Q: What does DFT (r2SCAN) give for B2 CoGa in Pm-3m (remark: without LO-TO splitting)?
A: The ω_max(Γ) is 245 cm-1.

Task: estimate the AK13 result for KLi2Sb in Fm-3m, no. 225.
Answer: m_h* (harmonic average over directions) 0.412 m0

Task: estimate the EAM (force field) result for MgTiFe4 in F-43m, no. 216.
Answer: longitudinal sound velocity v_l (polycrystalline) 6.653 km/s, transverse sound velocity v_t of the polycrystalline aggregate 3.585 km/s and θ_D from the mean sound velocity 493.6 K

Task: estimate the PBEsol+D3(BJ) result for K2Li4PSb in Pmm2, no. 25.
Answer: effective mass of electrons 0.33 m0

Q: What does DFT (r2SCAN) give for ZrRu2Sn in Fm-3m (+0.5% biaxial strain in the (001) plane) (remark: without LO-TO splitting)?
A: The ω_max(Γ) is 215 cm-1.

Q: What does SevenNet-l3i5 (machine-learned potential) give for PdNiGaAl in P4mm, no. 99 (remark: doubtful: it relaxed to a cell whose proportions differ from the given one's by over 8%)?
A: The E_form is -0.6 eV atom⁻¹.

Q: What does DFT (r2SCAN) give for Ag2CuAsS4 in I-4, no. 82?
A: The softest optical mode frequency at q = 0 (negative if unstable) is 19.78 cm-1, the Tr(κ_L)/3 at 300 K is 0.539 W/m-K, the lattice thermal conductivity perpendicular to the c axis at 300 K is 0.577 W/m-K, the c-axis phonon thermal conductivity κ_ph at T = 300 K is 0.464 W/m-K and the isotropic average of the lattice thermal conductivity tensor at 300 K in the absence of isotopic disorder is 0.540 W/m-K.

Task: estimate the r2SCAN+SOC result for Cd2Y6Ga3Si in I4mm.
Answer: cell volume per atom 24 A^3/atom

Q: What does PET-OMAD-S (machine-learned potential) give for Cs2LiRhCl6 in P-3m1, no. 164?
A: The E_form is -1.5 eV atom⁻¹.

Q: What does DFT (PBEsol) give for YZnAs in P-6m2, no. 187?
A: The density of electronic states g(E) within roughly 0.2 eV on either side of the Fermi level is 0.159 states/eV per atom, the Fermi velocity averaged over the Fermi surface is 4.877 10⁵ m/s, the Voigt–Reuss–Hill shear modulus is 40.88 GPa, the polycrystalline Young's modulus (Hill) is 105.4 GPa, the elastic tensor component C11 is 133.8 GPa and the elastic tensor component C12 is 82.34 GPa.

Q: What does DFT (r2SCAN) give for HfMoNi2Ge4 in P4mm, no. 99?
A: The E_form is -0.3 eV atom⁻¹.

Q: What does WC give for germanium(IV) sulfide in I-42d, no. 122?
A: The theoretical E_gap is 2.6 eV.
In experiments on GeS2 (amorphous), the optical gap is 3.07 eV (298 K, Tauc gap).

Task: estimate the GAM result for Au3Co2NiO6 in C2/m, no. 12 (remark: not the ground state; doubtful: it includes the strain energy of another functional's geometry).
Answer: E_form -0.3 eV atom⁻¹

Q: What does hybrid DFT (HSE06) give for GaAl2P3 in P3m1, no. 156 (uniaxial strain ε = -1.6% along [0001])?
A: The theoretical smallest direct gap is 2.856 eV.

Q: What does DFT (r2SCAN) give for Sc3SeP2 in Immm, no. 71 (remark: without LO-TO splitting)?
A: The ω_max(Γ) is 334 cm-1.

Task: estimate the DFT (PBEsol) result for MnFe2Si in Fm-3m (-0.8% biaxial strain in the (110) plane) (remark: without LO-TO splitting).
Answer: ω_max(Γ) 369 cm-1

Task: estimate the PET-OMat-S (machine-learned potential) result for OsSb4 in C2221, no. 20.
Answer: softest optical mode frequency at q = 0 (negative if unstable) 54.07 cm-1

Task: estimate the DFT (r2SCAN) result for NbMoGe4 in C2/m, no. 12.
Answer: cell volume per atom 16 A^3/atom

Task: estimate the HSE06+BSE result for HfO2 in Pca21 (+3.6% shear strain between [100] and [010]).
Answer: exciton binding energy (lowest direct state) 0.587 eV, excitation energy of the lowest-lying bright excitonic state 5.657 eV and n(589 nm) with excitonic effects 2.255
Experimentally, unstrained HfO2 (phase not stated) has a refractive index of 1.95 (infrared).

Task: estimate the DFT (r2SCAN) result for EuZn2GaSi in I4mm, no. 107 (remark: without LO-TO splitting).
Answer: ω_max(Γ) 340 cm-1

Q: What does MACE-MPA-0 (machine-learned potential) give for InAl3N2As2 in Cm, no. 8?
A: The Voigt–Reuss–Hill shear modulus is 31.58 GPa, the polycrystalline Young's modulus (Hill) is 84.24 GPa, the polycrystalline Poisson's ratio ν (Hill average) is 0.334, the empirically estimated Vickers hardness is 4.768 GPa, the longitudinal sound velocity v_l (polycrystalline) is 5.323 km/s and the transverse sound velocity v_t of the polycrystalline aggregate is 2.659 km/s.

Task: estimate the DFT (r2SCAN) result for CaLaAgCu in F-43m, no. 216.
Answer: EPC constant λ 0.515 and electronic mean free path at T = 300 K 4.892 nm

Task: estimate the DFT (r2SCAN) result for TiVNb2O8 in Immm, no. 71.
Answer: average distance from Ti to its 6 nearest neighbors 1.976 Å

Q: What does DFT (LDA) give for Ag4InGaO8 in I-4, no. 82?
A: The density of electronic states g(E) within roughly 0.4 eV on either side of the Fermi level is 0.473 states/eV per atom.

Task: estimate the DFT (PBEsol) result for RbK3Zn2As2H2 in Pm, no. 6.
Answer: theoretical smallest direct gap 1.687 eV

Q: What does HSE12 give for nickel ditelluride in Pa-3, no. 205 (at the lattice parameters of PdTe2)?
A: The theoretical E_gap is 0.0 eV.
Experiment gives unstrained NiTe2 (P-3m1) a band gap of 0 eV (a metal, no gap).

Task: estimate the PET-OMAD-S (machine-learned potential) result for wurtzite AlN in P63mc.
Answer: bulk modulus K 193 GPa
When AlN (P63mc) is measured, the bulk modulus is 208 GPa (wurtzite, powder, high-pressure XRD).

Q: What does DFT (PBEsol) give for InAlBSb3 in Pmn21?
A: The bulk modulus K is 56 GPa.

Q: What does r2SCAN+rVV10 give for ScGeSbTe4 in R3m, no. 160?
A: The E_form is -0.6 eV atom⁻¹.

Task: estimate the DFT (r2SCAN) result for HfMoSn2S8 in C2/m, no. 12 (+1.5% biaxial (010) strain at constant perpendicular cell length).
Answer: softest optical mode frequency at q = 0 (negative if unstable) -101.3 cm-1

Q: What does PET-MAD-S 1.6 (machine-learned potential) give for Ag4Al in C2/m, no. 12 (remark: without LO-TO splitting)?
A: The ω_max(Γ) is 187 cm-1.

Task: estimate the DFT (PBEsol) result for CaMgGe in F-43m, no. 216 (remark: doubtful).
Answer: static dielectric constant ε_0 17